Simulation summary

r2SCAN gives tetragonal BaAl2 intermetallic (space group I4_1/amd, no. 141) a net moment of 0.28 μB per atom.
r2SCAN gives B1 holmium nitride (remark: 4f levels left out) a calculated least direct gap of 0.86 eV. Measurements on HoN (Fm-3m) find a smallest direct gap of 1.48 eV (film, optical spectroscopy).